First-principles data

CrTiNbN₃ [P3m1] by PBEsol => electronic DOS in a window of about ±0.2 eV centered on the Fermi energy 0.403 states/eV per atom, spin polarization near EF -8.23 %, maximum atom-resolved spin moment 2.220 μ_B
rhombohedral perovskite RbGeI₃ by GW (G₀W₀@LDA) => calculated Eg^dir 1.519 eV
Sn₄SeSTe₂ [P4/mmm] by r²SCAN => cell volume per atom 29.3 Å³ per atom
Sc₃GaN₄ [Pmmm] by r²SCAN => cell volume per atom 10.9 Å³ per atom
In₄S₅Se [C2], at 2 GPa by PW91 => calculated Eg^dir 0.310 eV
CuBiS2 [I-42d] by r2SCAN0 => calculated electronic band gap 1.64 eV; vs experiment: CuBiS2 (Pnma): band gap = 1.65 eV (approximate value)
WTe₂, free-standing 2D crystal, +0.75% biaxial strain in its plane by PBE => me* 0.30 m₀
CuPt-ordered Ga₂PAs, +0.75% biaxial strain in the (11-20) plane by PBEsol => lattice parameter a 3.941 Å, cell parameter along the c axis 19.37 Å, density ρ 4.720 g/cm3, mean NN distance 2.388 Å, shortest As–X distance (X in the first shell) 2.425 Å, maximum first-shell bond length around arsenic 2.461 Å
RbCuVO₄ [P31c] by r²SCAN => net magnetic moment μ 0.14 μB per atom
Ti₃SnO₈ [R3̄] by TPSS (remark: doubtful: it includes the strain energy of another functional's geometry) => ΔHf -2.57 eV/atom
rock-salt LaSb by PBE (remark: without LO-TO splitting) => highest-frequency Γ mode without LO–TO splitting 123 cm-1
RuCuAl₄ [P4/mmm] by PBEsol => density ρ 4.590 g/cm3, mean NN distance 2.521 Å, lattice parameter a 4.273 Å, cell parameter along the c axis 5.401 Å, average Ru-site bond length (10 nearest neighbors) 2.554 Å
ZnCd5Te6 [P31m] by PBEsol => calculated Eg^dir 0.766 eV
CdHgTe₂ [Pmn2₁] by Stillinger-Weber (force field) => cell volume per atom 33.8 Å³ per atom
Th₂Ge [I4/mcm] by r2SCAN+SOC => ΔHf -0.65 eV/atom
NbWMo2S8 [P3m1], +0.75% uniaxial strain along [1-100] by rev-vdW-DF2 (remark: doubtful) => electronic DOS in a window of about ±0.4 eV centered on the Fermi energy 0.186 states/eV per atom
Ni₃Cu₃Sn₂ [Pm], +3% biaxial strain in the (001) plane, other dimensions held by PBEsol => electronic DOS in a window of about ±0.2 eV centered on the Fermi energy 0.575 states/eV per atom
In₉Ga₃Se₆TeS₅ [P31m], -3% biaxial strain in the (0001) plane by PBE+D3(BJ) => hole effective mass mh* harmonically averaged over directions 0.309 m₀, E(ε) − E(0) 14.72 meV per atom, mean in-plane stress σ∥ (positive = tensile) -2.921 GPa
InGa₅As₅Sb [P3m1], -2.4% biaxial strain in the (0001) plane by GFN1-xTB (tight binding) => E(ε) − E(0) 11.18 meV per atom, mean in-plane stress σ∥ (positive = tensile) -3.108 GPa
C15 ScAl₂ [Fd3̄m], +1.5% biaxial strain in the (001) plane by LDA => electronic DOS in a window of about ±0.2 eV centered on the Fermi energy 0.624 states/eV per atom, E(ε) − E(0) 5.306 meV per atom, mean in-plane stress σ∥ (positive = tensile) 3.248 GPa
TlPbI₃ [Pm3̄m], at 4 GPa by PBEsol => calculated electronic band gap 0.69 eV; vs experiment: TlPbI3 (Cmcm) at ambient pressure: band gap = 2.3 eV
GeSi₃ [Fmm2], -0.5% uniaxial strain along [001] by PBEsol => E(ε) − E(0) 0.136 meV per atom, axial stress under uniaxial loading (tensile positive) -0.413 GPa
CaMn₄O₈ [R3̄m], +0.5% biaxial strain in the (0001) plane by PBEsol => calculated electronic band gap 0.00 eV
CdIn₂SnSb₄ [Cm] by PET-OMAD-S (machine-learned potential) => incompressibility 43 GPa
Nb₃Mo₃PtAl [R3], -1% uniaxial strain along [0001] by RPBE+SOC => electronic DOS in a window of about ±0.2 eV centered on the Fermi energy 1.160 states/eV per atom
WMoS₄ [Pm] by HSE06 => calculated electronic band gap 1.40 eV; vs experiment: WMoS4 (alloy, P63/mmc): band gap = 1.4 eV (photoluminescence at ambient conditions)
WN [P6₃/mmc] by PET-OMat-S (machine-learned potential) => incompressibility 366 GPa; vs experiment: WN (P-6m2): bulk modulus = 342 GPa (powder, hydrostatic volume compression)
CaPb₃Se₂S₂ [P4/mmm] by PBEsol => incompressibility 57 GPa
Mg₅NdCr₄ [P3̄m1] by PBE => lattice parameter a 4.834 Å, cell parameter along the c axis 11.35 Å
Hf₂Zr₃O₁₀ [R3̄m], at 6 GPa by TPSS => cell volume per atom 10.7 Å³ per atom
TaAgAl₂ [I4/mmm] by WC => electronic DOS in a window of about ±0.2 eV centered on the Fermi energy 0.673 states/eV per atom, mean Fermi velocity ⟨vF⟩ 3.104 10⁵ m/s
RhCo [R3̄m] by LDA => net magnetic moment μ 0.75 μB per atom